DFT results

- rhombohedral sodium trichloride (NaCl3) [R-3m, No. 166], +1% uniaxial strain along [1-100], other dimensions held: r2SCAN meta-GGA (remark: doubtful) hole mass (harmonic mean over directions) 2.340 m_e
- monoclinic Ba2VO3 [C2/m, No. 12]: AM05 calculated band gap 0.00 eV
- Na2PdO3 [C2/m]: HSE06 hybrid DFT calculated band gap 2.63 eV
- Co2NiCu3Sn2 [Pm]: DFT (PBEsol) volume 13.0 Å³ per atom
- trigonal ordered Ge0.25Si0.75 [P3m1, No. 156]: r2SCAN meta-GGA density 3.149 g/cm³, mean distance to the nearest neighbour 2.368 Å, lattice constant a 3.866 Å, lattice constant c 19.18 Å, mean distance from the Ge site to its 4 nearest neighbours 2.390 Å
- ordered W0.5Mo0.5O3, isolated sheet, +1% biaxial strain in its plane: PBE0@PBE calculated smallest direct gap 4.753 eV
- monoclinic Mg2PdAu3Zn10 [Cm, No. 8]: N12 (remark: doubtful: it includes the strain energy of another functional's geometry) formation energy -0.21 eV per atom
- CaLuSeS [P4mm]: SevenNet-0 (machine-learned potential) bulk modulus 69 GPa
- TiSi2-type titanium digermanide, +1.5% uniaxial strain along [010]: r2SCAN meta-GGA lattice constant a 5.041 Å, lattice constant b 8.752 Å, lattice constant c 8.720 Å, density 6.668 g/cm³, mean distance to the nearest neighbour 2.616 Å, shortest distance from Ge to its first shell of neighbours 2.616 Å; vs experiment: TiGe2 (Fddd): a = 8.611, b = 5.031, c = 8.789 Å (powder XRD, on the paper's own axes); unstrained TiGe2 (TiSi2 type, Fddd): density = 6.69 g/cm³ (X-ray)
- Ta6O [C2/m]: DFT (PBEsol) volume 16.1 Å³ per atom
- orthorhombic Pb3LaSe4 [Cmmm, No. 65]: r2SCAN meta-GGA volume 29.9 Å³ per atom
- Ca6Tl2O [Fm-3m]: HSE06 hybrid DFT density of states within about 0.2 eV of the Fermi level 0.883 states/eV per atom, elastic constant C11 9.03 GPa, elastic constant C12 47.34 GPa, elastic constant C44 35.13 GPa
- tetragonal Li10GeP2S12 [P4_2mc, No. 105]: DFT (PBEsol) hole mass (harmonic mean over directions) 2.111 m_e
- Nb3B4 [Immm]: DFT (PBEsol) density of states within about 0.2 eV of the Fermi level 0.288 states/eV per atom, shear modulus (Hill average) 217.8 GPa, Young's modulus (Hill average) 522.1 GPa, Poisson's ratio (Hill average) 0.199, longitudinal speed of sound in a polycrystal 8.834 km/s, transverse speed of sound in a polycrystal 5.418 km/s
- Y4BiSb3 [Cmmm], at 1 GPa: HSE06 hybrid DFT calculated band gap 0.00 eV
- orthorhombic ordered ScHf3As0.5P1.5 [Amm2, No. 38]: WC density of states within about 0.4 eV of the Fermi level 0.633 states/eV per atom
- tetragonal CuIn5 [P4/mmm, No. 123], -3% biaxial strain in the (100) plane: HSE06 hybrid DFT density of states within about 0.2 eV of the Fermi level 0.380 states/eV per atom, energy relative to the unstrained cell 11.71 meV/atom, mean in-plane stress, positive in tension -1.935 GPa
- BaAgCu2 [R-3m]: DFT (PBEsol) volume 22.8 Å³ per atom
- monoclinic C6H8N2O2 [P2_1/c, No. 14], at 2 GPa: HSE12s calculated band gap 3.11 eV
- monoclinic SnPb7Se4Te4 [Pm, No. 6]: GFN1-xTB (tight binding) volume 27.3 Å³ per atom
- K2PdHg2Cl8 [C2/m], +3% biaxial strain in the (100) plane, other dimensions held: DFT (PBEsol) (remark: doubtful) hole mass (harmonic mean over directions) 2.981 m_e
- Ni5Mn2Sb [I4/mmm]: r2SCAN meta-GGA volume 12.2 Å³ per atom
- cubic MnIrCoSn [F-43m, No. 216], -2% uniaxial strain along [110]: r2SCAN meta-GGA magnetic moment 1.27 μB per atom
- monoclinic CoPd4In3 [P2/m, No. 10], -0.8% biaxial strain in the (001) plane: DFT (PBEsol) volume 15.8 Å³ per atom
- trigonal Pb5CdS3Te3 [P3m1, No. 156]: r2SCAN+rVV10 electron effective mass 0.27 electron masses
- FeCo4Mn [P6/mmm]: HSE06 hybrid DFT density of states within about 0.2 eV of the Fermi level 0.490 states/eV per atom, spin polarisation near the Fermi level -57.55 %, largest spin moment on one atom 3.781 μB
- trigonal BaMnOsO6 [P312, No. 149], -3% biaxial strain in the (0001) plane: r2SCAN meta-GGA volume 14.0 Å³ per atom
- cubic CaSiO3 perovskite [Pm-3m], -4.5% uniaxial strain along [001], other dimensions held: TASK hole mass (harmonic mean over directions) 0.932 m_e
- orthorhombic rubidium germanium chloride (RbGeCl3) [Amm2, No. 38]: DFT (PBEsol) (remark: without LO-TO splitting) highest zone-center phonon 266 cm⁻¹
- rhombohedral MoCu [R-3m, No. 166]: EAM (force field) volume 15.2 Å³ per atom
- tetragonal AgIn5 [I4/mcm, No. 140]: SevenNet-l3i5 (machine-learned potential) volume 26.1 Å³ per atom
- monoclinic HfSn3S4Se4 [Pm, No. 6]: rev-vdW-DF2 formation energy -0.67 eV per atom